Compound, Symmetry, System, Method, Remark, Result, measured
TiZr3N4, R-3m, He interstitial defect, DFT-r2SCAN, -, binding energy of an extra helium atom to the host lattice -3.90 eV; volume change on inserting one He atom 7.6 Å³; net cell magnetic moment change ΔM for one added He atom 0.00 μB, -
Ti3Re2Au, P4/mmm, "(110) surface, slab: large", DFT-r2SCAN, -, meta-GGA (r2SCAN) adsorption energy for *F -2.118 eV, -
Pb3NiTb5, P63/mcm, -, DFT-r2SCAN, -, shear modulus G 35 GPa; Young modulus 89 GPa, -
Rh2NiMg3, Cmmm, -, DFT-r2SCAN, the magnetic order is undecided, maximum local moment m_max 0.26 μB; volume magnetization μ_0M 0.00 T; modulus of the electron spin polarization P(E_F) 0.00 %; magnetic energy difference ΔE = E_other − E_FM (lowest-energy other order) -4 meV per magnetic atom, -
1T-HfSe2, P-3m1, -, r2SCAN+rVV10, -, bulk modulus B 35 GPa, -
In3Hf2Mg3, Pmmm, (001) face, "learned potential, on a structure that it relaxed and DFT didn't", -, "ML-potential ΔE_ads(CO) on the ML-relaxed, not DFT-relaxed, structure -2.56 eV", -
ZrSrTeO6, P312, -, DFT-r2SCAN, -, ε_inf 3.40; frequency of the lowest-lying optic mode at the zone centre 91 cm-1; highest phonon frequency at Γ with the non-analytical term correction 725 cm-1, -
AlAg16B15Se32, I-4, (102) face, DFT-r2SCAN, -, surface energy per unit area 0.3 J/m^2, -
IrGe32Si31, P-43m, (310) surface, DFT-r2SCAN, -, surface energy per unit area 1.4 J/m^2, -
Al2Si2O7, C2/c, -, "derived from HSE06, and from the study of self-trapping (r2SCAN, with the carrier's self-interaction removed), with any spin-orbit correction", -, computed E_g (incl. any SOC shift) − STH level depth 4.70 eV, -
In11Sr3, Immm, -, r2SCAN+rVV10, -, atomic volume 28 Å^3/atom, "volume 28.10 Å³/atom (170 K, diffraction)"
BeZnSi2N4, I-4, -, DFT-HSE06, -, valence band complexity factor N_v*K* from HSE06 3.4; m_h* in the lightest direction (HSE06) 1.57 m_0; HSE06 hole effective mass along the heaviest direction 16.89 m_0; minimum vertical separation between the two highest valence bands near the VBM (HSE06) 0.14 eV; assured valence-band Fermi surface complexity factor N_v*K* from HSE06 3.0; assured hole density-of-states effective mass (HSE06) 4.16 m_0, -